We ran rVV10 on a sheet of MoTe2 and found that its ionization energy is 5.0 eV.

When Si4GeSn3 (Cm) (-1.5% biaxial strain in the (001) plane) is calculated with PBEsol, the density of states within about 0.2 eV of the Fermi level is 0.168 states/eV per atom, the energy relative to the unstrained cell is 3.711 meV/atom and the mean in-plane stress, positive in tension is -1.535 GPa.

We ran SCAN on NbWS4 (P-6m2, No. 187) and found that its density of states within about 0.2 eV of the Fermi level is 0.413 states/eV per atom.

When TiNaKO3 (C2/c, No. 15) (-1.5% uniaxial strain along [010]) is calculated with GLLB-SC, the theoretical smallest direct gap is 6.176 eV.

When ordered In0.4Al0.6P (Imm2, No. 44) (-1% biaxial strain in the (100) plane) is calculated with PBEsol, the energy relative to the unstrained cell is 2.168 meV/atom and the mean in-plane stress, positive in tension is -1.566 GPa.

When ZrHfO4 (P-4m2) is calculated with PBEsol, the elastic constant C33 is 314.2 GPa and the elastic constant C44 is 25.71 GPa.

We ran LDA on Zn2PdRu (Pmm2, No. 25) (+0.5% biaxial strain in the (010) plane) and found that its longest distance from Pd to its first shell of neighbours is 2.788 Å and its strain normal to the (010) plane is -0.454 %.

We ran PBEsol on AlBN2 (P3m1) (+2.4% uniaxial strain along [0001]) and found that its energy relative to the unstrained cell is 8.628 meV/atom and its uniaxial stress, positive in tension is 14.09 GPa.

When monoclinic InSe (C2/m) (+0.75% uniaxial strain along [010]) is calculated with PBE+D3(BJ), the lowest optical phonon at the zone centre (negative if imaginary) is 51.08 cm⁻¹.

In the lab, RhCoAs (Pnma) shows a volume of 12.99 Å³/atom (diffraction). We ran r2SCAN on RhCoAs (P-62m, No. 189) and found that its volume is 14 Å³/atom.

When LuSbPNF2 (Pm, No. 6) (+1.6% biaxial strain in the (010) plane) is calculated with PET-OMat-S (machine-learned potential), the energy relative to the unstrained cell is 3.638 meV/atom and the mean in-plane stress, positive in tension is 1.860 GPa.

We ran PBE+U on Mn2Ti4Sr3O15 (C2/m, No. 12) and found that its theoretical gap between filled and empty bands at the mesh's k-points, which can be wider than the band gap (0 if under 0.1 eV) is 0.00 eV.

We ran PET-MAD-S 1.6+D3(BJ) (machine-learned potential) on Al2GaIn2P5 (R3m, No. 160) (-0.5% biaxial strain in the (10-10) plane) and found that its volume is 22 Å³/atom.

We ran PET-OMat-S (machine-learned potential) on NbV2TiO8 (Cmm2, No. 35) (-3% uniaxial strain along [001]) and found that its volume is 11 Å³/atom.

When AuK5O2I2 (Pbam, No. 55) (at 4 GPa) is calculated with PBE0, the theoretical smallest direct gap is 4.722 eV.

We ran PBEsol on tantalum hemicarbide (Ta2C) (Fd-3m, No. 227) and found that its density of states within about 0.4 eV of the Fermi level is 0.655 states/eV per atom.

We ran PBE on Al5Ni2 (I4/mmm, No. 139) (-1.2% uniaxial strain along [110]) and found that its density of states within about 0.2 eV of the Fermi level is 0.341 states/eV per atom and its uniaxial stress, positive in tension is -1.548 GPa.

When ordered In0.5Al0.5N (R-3m, No. 166) is calculated with PBEsol, the static permittivity is 29.

When AlP (zincblende, F-43m) is measured, the smallest direct gap is 3.62 eV (300 K, excitonic gap, photoluminescence). We ran LDA on 2H-aluminium phosphide and found that its theoretical smallest direct gap is 2.262 eV.

We ran optB88-vdW on WNbSe2Te2 (P3m1, No. 156) and found that its density of states within about 0.2 eV of the Fermi level is 0.563 states/eV per atom, its shear modulus (Hill average) is 20.84 GPa, its Young's modulus (Hill average) is 53.33 GPa, its elastic constant C11 is 128.3 GPa, its elastic constant C12 is 36.05 GPa and its elastic constant C13 is 11.04 GPa.

We ran optB86b-vdW on SnRu3C (Pm-3m, No. 221) and found that its density of states within about 0.2 eV of the Fermi level is 0.326 states/eV per atom.

We ran PBE on cubic SbK3 (Fm-3m) (remark: without LO-TO splitting) and found that its top optical phonon is 115 cm-1.

When AgNaClBr (R3m, No. 160) (+1% biaxial strain in the (0001) plane) is calculated with PBE, the strain normal to the (0001) plane is -1.145 %.

We ran PBE on ordered In0.8Al0.2P (Imm2, No. 44) (at 4 GPa) and found that its hole mass (harmonic mean over directions) is 0.207 m_e.

When a sheet of ZnPbTe2 (+1% biaxial strain in its plane) is calculated with revPBE+D3(BJ) (remark: doubtful), the ionization energy is 5.3 eV.

When aluminium tantalate (AlTaO4) (P-421m, No. 113) is calculated with PBE (remark: doubtful: it includes the strain energy of another functional's geometry), the energy of formation is -2.8 eV/atom.

In experiments on AgGaS2 (I-42d), the volume is 21.15 Å³/atom (diffraction). We ran PBEsol+D3 on silver thiogallate (AgGaS2) (R3m, No. 160) and found that its volume is 18 Å³/atom.

We ran PET-MAD-S 1.6 (machine-learned potential) on WGeSi (I4mm, No. 107) (+3% biaxial strain in the (001) plane) and found that its energy relative to the unstrained cell is 30.73 meV/atom and its mean in-plane stress, positive in tension is 11.01 GPa.

When Bi2GaTl (P4/mmm, No. 123) (on the lattice of TlInBi2) is calculated with PBEsol, the mean distance to the nearest neighbour is 3.386 Å and the mean distance from the Ga site to its 12 nearest neighbours is 3.457 Å.

We ran LDA (VWN) on SnGeSi2O8 (Cmm2) and found that its theoretical band gap is 2.4 eV.

We ran PET-MAD-S 1.6 (machine-learned potential) on Ca2SbF (R-3m, No. 166) (remark: without LO-TO splitting) and found that its top optical phonon is 225 cm-1.

Experimentally, VNaS2 (R3m) has a volume of 16.98 Å³/atom (diffraction). When O3-type VNaS2 is calculated with PBEsol (remark: not the ground state), the volume is 17 Å³/atom.